Formula & Space group & System & Method & Remark & Result & expt. \\
\hline
Ag₂CdS₂Se₂Si & C2, No. 5 & - & DFT-r2SCAN & - & binding energy of a hydrogen-like donor 27.4 meV; orbital radius of a hydrogen-like donor 27.3 Å; static permittivity that screens a point charge 9.6 & - \\
LaSi(010) surface & Cmcm, No. 63 & - & DFT-r2SCAN & - & surface energy 0.71 J/m² & - \\
GaNi₂Pt & P4/mmm, No. 123 & neutral vacant Ga site, Ga-rich chemical potentials & DFT-PBEsol & - & defect formation energy 3.16 eV & - \\
V4S5 & C2/m & - & DFT-r2SCAN & - & energy of formation -1.24 eV per atom & - \\
Cs₂Ge₁₆Li₄P₂₄Si₈Sr & P4/m, No. 83 & - & r2SCAN+rVV10 & with most of the surface rearranged & mean surface energy of the equilibrium shape 0.45 J/m²; share of the equilibrium shape on its main form of face 51 %; flatness of the equilibrium shape 1; elongation of the equilibrium shape 2.85; sphericity of the equilibrium shape 0.82; formation energy of a 5 nm particle -0.176 eV per atom & - \\
Nb₄S₄Ti(01-15) surface & R-3m, No. 166 & - & RPBE & - & adsorption energy of H by RPBE -0.57 eV & - \\
Mg2CuZn3 & P63/mmc & (10-11) surface & DFT-r2SCAN & - & surface energy 1.18 J/m² & - \\
AlCrO3 & R-3 & start: r²SCAN & spin-polarised G₀W₀@r2SCAN (with r2SCAN+U's spin-orbit coupling added) & - & band gap by G0W0 from r2SCAN with spin-orbit coupling 4.82 eV; splitting of the conduction edge between the spins by G0W0 from r2SCAN with spin-orbit coupling 0.00 eV; margin from the conduction edge up to the lowest empty d level by G0W0 from r2SCAN with spin-orbit coupling 0.00 eV & - \\
CuO₆RuTi(010) surface & Cmmm, No. 65 & - & DFT-r2SCAN & - & work function 7.07 eV & - \\
AlBF₆ & Fm-3m, No. 225 & - & DFT-HSE06 & - & calculated band gap 9.78 eV & - \\
B₂GdO₆Ti & P-1, No. 2 & - & r2SCAN+U & - & bulk modulus 162 GPa & - \\
rhombohedral BiFeO₃ & - & - & DFT-r2SCAN & - & volume 12.4 Å³ per atom & volume = 12.48 Å³/atom (diffraction) \\
Cu₂Se₃Zr & C2/m, No. 12 & - & DFT-r2SCAN & - & energy of formation -0.89 eV per atom & - \\
CoNi₃Pt₂ & C2/m, No. 12 & - & DFT-r2SCAN & - & energy of formation -0.08 eV per atom & - \\
I₁₈MnPb₈Tb₁₈ & Cm, No. 8 & - & r2SCAN+rVV10 & 4f moments left out & largest atomic moment 4.04 μB; magnetisation 0.00 T; lead of parallel spins over the best other order -8 meV per magnetic atom & - \\
Ba₂H₄Si(310) surface & Imm2, No. 44 & - & r2SCAN+rVV10 & - & surface energy 0.38 J/m² & - \\
Ag₂CaO₄Sn & C2/c, No. 15 & - & r2SCAN+rVV10 & - & density 6.09 g/cm³; energy above competing phases 20 meV/atom; cohesive energy 4.58 eV/atom & - \\
AuMg₂Y & Cmcm, No. 63 & - & DFT-r2SCAN & - & net moment 0.00 μB per atom & - \\
O₂₈Rb₆Ta₅V₅ & Pm, No. 6 & - & DFT-r2SCAN & - & volume 14.1 Å³ per atom & - \\
AcSCl & F-43m & (211) surface & DFT-r2SCAN & - & surface energy 0.61 J/m² & - \\
Bi₂Ca₇I₆Te(0001) surface & P-31m, No. 162 & - & DFT-r2SCAN & - & surface energy 0.30 J/m² & - \\
As₄KNa₃Pt₄S₈ & P1, No. 1 & - & r2SCAN+rVV10 & - & volume 22.1 Å³ per atom & - \\
O₁₄Sc₇Y₃(001) surface & Cm, No. 8 & - & DFT-r2SCAN & - & surface energy 1.15 J/m² & - \\
Ag₂BeGeS₄ & Pc, No. 7 & - & DFT-HSE06 & - & net moment 0.00 μB per atom & - \\
LiCuO2 & C2/m & no spin & r2SCAN+U+rVV10 & - & calculated least direct gap 0.96 eV & - \\
Ca₃MoO₆ & P2₁/c, No. 14 & - & DFT-r2SCAN & - & bulk modulus 130 GPa & - \\
FeIr₂La₂ & Cmce, No. 64 & - & DFT-r2SCAN & - & energy of formation -0.60 eV per atom & - \\
Ga₂KNaO₁₂Ti₄ & C2/c, No. 15 & - & r2SCAN+rVV10 & - & shear modulus 32 GPa; Young's modulus 86 GPa & - \\
As₂BGa(110) surface & I-42d, No. 122 & - & DFT-r2SCAN & - & surface energy 0.91 J/m² & - \\
CuAuAl & I4mm & (110) surface, slab: large & DFT-r2SCAN & - & adsorption energy of H by r2SCAN 0.15 eV; adsorption energy of CO by r2SCAN -0.62 eV; adsorption energy of H less that of CO by r2SCAN 0.76 eV & - \\
BeGeHf₂Nb₃Si₂ & Pnma, No. 62 & - & DFT-PBEsol & - & net moment 0.00 μB per atom & - \\
As₃Be₂SbSi₂ & Pc, No. 7 & interstitial H & the study of a defect (r2SCAN, against HSE06's band edges) & - & defect's formation energy in mid-gap, under the growth that favours it 1.66 eV & - \\